[DFT (LDA)] FeIr3Ga2 (P4/mmm): calculated VBM–CBM gap = 0.00 eV
[hybrid DFT (HSE06)] tetragonal Pb2Cd2SnS5 (I4mm, No. 107), ε_biax = +0.5% in the (110) plane: calculated VBM–CBM gap = 0.69 eV
[hybrid DFT (HSE06)] cubic Ta7Ge (Pm-3, No. 200): calculated VBM–CBM gap = 0.00 eV
[hybrid DFT (HSE06)] HfSnZnN (Cmcm): calculated VBM–CBM gap = 0.00 eV
[hybrid DFT (HSE06)] tetragonal PbHgSi2P4 (I-4, No. 82): calculated VBM–CBM gap = 0.00 eV
[TM] Nb4InGaC2 (P-6m2), -2.4% biaxial strain in the (0001) plane: calculated VBM–CBM gap = 0.00 eV
[hybrid DFT (HSE06)] tetragonal NdRu2AsP (I4mm, No. 107), cell parameters taken from LaRu2AsP: calculated VBM–CBM gap = 0.00 eV
[hybrid DFT (HSE06)] cubic silver (Im-3m, No. 229), under uniaxial strain of +2.4% in the [001] direction: calculated VBM–CBM gap = 0.00 eV [lab value: unstrained Ag (Fm-3m): band gap = 0 eV (a metal, no gap)]
[hybrid DFT (HSE06)] monoclinic Y2ScAlN4 (C2/m, No. 12): calculated VBM–CBM gap = 1.30 eV
[DFT (r2SCAN)] Mn3Co4 (I4/mmm): calculated VBM–CBM gap = 0.00 eV
[hybrid DFT (HSE06)] hexagonal ZrW2 (P63/mmc, No. 194), cell parameters taken from TiW2: calculated VBM–CBM gap = 0.00 eV [lab value: unstrained ZrW2 (Fd-3m): band gap = 0 eV (a metal, no gap)]
[DFT (r2SCAN)] monoclinic NiPtAg4Cu10 (Pm, No. 6): calculated VBM–CBM gap = 0.00 eV
[DD-r²SCANH] triclinic La2AgAuO4 (P-1, No. 2), under uniaxial strain of +1% in the [010] direction: calculated VBM–CBM gap = 3.38 eV
[vdW-DF-cx] orthorhombic nitrogen (Immm, No. 71), at a pressure of 3 GPa: calculated VBM–CBM gap = 6.13 eV [lab value: N2 (Pa-3): optical gap = 8.5 eV (film, 6 K, VUV absorption)]
[r²SCAN+D3(BJ)] C10H18Br2N4S2Sn (P-1), at 3 GPa: calculated VBM–CBM gap = 3.75 eV
[MS1] RuPdAs (F-43m), on the lattice of RuPdP: calculated VBM–CBM gap = 0.00 eV
[vdW-DF3-opt1] rutile-type tantalum dioxide: calculated VBM–CBM gap = 0.00 eV [lab value: TaO2 (P42/mnm): band gap = 0.3 eV (film, spectroscopic ellipsometry)]
[HSEsol] hexagonal Al2TeSe (P-6m2, No. 187), cell parameters taken from Ga2TeSe: calculated VBM–CBM gap = 1.36 eV
[DFT (PBEsol)] TaW6Cu (P4/mmm): calculated VBM–CBM gap = 0.00 eV
[HSE06+D3(BJ)] monoclinic HfSn4S8Se2 (C2/m, No. 12), (001)-plane biaxial strain: +3%, cell clamped out of plane: calculated VBM–CBM gap = 1.37 eV
[B1WC] monoclinic Mg2CdO3 (P2/m, No. 10): calculated VBM–CBM gap = 2.94 eV
[HSE06+D3(BJ)] triclinic C4H5NO4Se (P-1, No. 2): calculated VBM–CBM gap = 4.75 eV
[evGW0@r²SCAN] fluorite-type SrCl2 (Fm-3m): calculated VBM–CBM gap = 8.21 eV [lab value: band gap = 7.5 eV (Cl K and L2)]
[HSE06+D3] SbNS2Cl6 (Immm), at 2 GPa: calculated VBM–CBM gap = 2.61 eV
[r²SCANh] cubic Zr4IrRh3As4 (P-43m, No. 215): calculated VBM–CBM gap = 1.83 eV
[HSEsol] orthorhombic lanthanum gallate (Imma, No. 74): calculated VBM–CBM gap = 5.28 eV [lab value: LaGaO3 (Pnma): band gap = 4.4 eV]
[hybrid DFT (HSE06)] Lu3ZrAs4 (Cmmm), on the lattice of Y3ZrAs4: calculated VBM–CBM gap = 0.00 eV
[PBEsol+D3(BJ)] hexagonal lithium disulfide (P63/mmc, No. 194): calculated VBM–CBM gap = 0.89 eV
[HISS] cubic FeCo2Pb (Fm-3m, No. 225): calculated VBM–CBM gap = 0.00 eV
[WC] rhombohedral K3TaSeTe3 (R3m, No. 160): calculated VBM–CBM gap = 1.35 eV
[HSE06+D3(BJ)] triclinic C7H8O2Te (P-1, No. 2), at a pressure of 4 GPa: calculated VBM–CBM gap = 2.31 eV
[vdW-DF2] monoclinic Ag3Rh3Ir6Al4 (Cm, No. 8), cell parameters taken from Ag3Rh3Co6Al4: calculated VBM–CBM gap = 0.00 eV